Simulation summary

compound  symmetry  system  method  remark  result  measured
V2Hf3N5  Immm  -  PW91  -  total magnetic moment per atom 0.29 Bohr magnetons per atom  -
AlGa2PAs2  I-4m2  -  LDA  without LO-TO splitting  maximum zone-center phonon frequency (no LO-TO splitting) 395 cm⁻¹  -
InBNP  P3m1  on the lattice of GaBNP  PBE  -  ⟨d_NN⟩ 1.753 Å; mean In-site bond distance (CN = 3) 2.063 Å  -
In2O  Pn-3m  -  RPBE  -  DOS within ~0.2 eV of E_F 0.570 states/eV per atom  -
Mg2GeO4  P-3m1  +1.6% uniaxial strain along [11-20]  rigid-ion Morse (force field)  -  average volume per atom 11.5 Å³ per atom  unstrained Mg2GeO4 (Fd-3m): volume = 10.01 Å³/atom (diffraction)
Heusler Co2MnSi  Fm-3m  under an applied pressure of 7.5 GPa  r²SCAN  -  DOS within ~0.2 eV of E_F 0.266 states/eV per atom; Fermi velocity averaged over the Fermi surface 5.893 10⁵ m/s; spin polarization near the Fermi level 99.95 %; maximum local spin moment 3.016 μ_B  Co2MnSi (L21, Fm-3m) at ambient pressure: ordered moment = 3.6 μB (for Mn)
Cd3HgTe4  Pm  +3% uniaxial strain along [010]  optB88-vdW  -  E_strain 2.798 meV/atom; uniaxial stress σ (positive in tension) 0.801 GPa  -
AlCuRu  F-43m  biaxial ε_∥ = +1.5%, (111) plane  PET-MAD-S 1.6 (machine-learned potential)  -  E_strain 1.319 meV/atom; average in-plane stress (σ_xx + σ_yy)/2 (tensile > 0) 1.115 GPa  -
SiC  Cm  -  PBE  -  lattice parameter along the a axis 10.99 Å; lattice parameter b 2.804 Å; lattice constant c 4.547 Å; mass density 3.130 g/cm^3; ⟨d_NN⟩ 1.753 Å; β (conventional cell) 114.4 deg  SiC (phase not stated): density = 3.21 g/cm³ (300 K)
NbS2  -  two-dimensional crystal  PBEsol  -  DOS within ~0.2 eV of E_F 0.881 states/eV per atom; mean 2D Young's modulus 92.84 N/m  -
Ca2NH  P-3m1  [0001] axis strained uniaxially by -1%  PBEsol  without LO-TO splitting  maximum zone-center phonon frequency (no LO-TO splitting) 776 cm⁻¹  -
Al2In4P3As3  Pmm2  -  PBEsol  without LO-TO splitting  maximum zone-center phonon frequency (no LO-TO splitting) 392 cm⁻¹  -
KF  Fm-3m  -  PBEsol  -  mass density 2.583 g/cm^3; ⟨d_NN⟩ 2.653 Å; lattice parameter along the a axis 5.306 Å; mean K-site bond distance (CN = 6) 2.653 Å  density = 2.49 g/cm³ (293 K), a = 5.34 Å (298 K, x-ray diffraction)
WSTe  R3m  biaxial ε_∥ = -0.5%, (0001) plane  r2SCAN+rVV10  -  E_strain 0.776 meV/atom; average in-plane stress (σ_xx + σ_yy)/2 (tensile > 0) -1.127 GPa  -
AgW  Pmma  -  PBE  -  DOS within ~0.2 eV of E_F 0.727 states/eV per atom; Fermi velocity averaged over the Fermi surface 4.262 10⁵ m/s  -
ordered Mg0.5Zn0.25Hg0.25S0.25Te0.75  Pmm2  biaxial ε_∥ = +1%, (001) plane  PBEsol  -  average volume per atom 29.5 Å³ per atom  -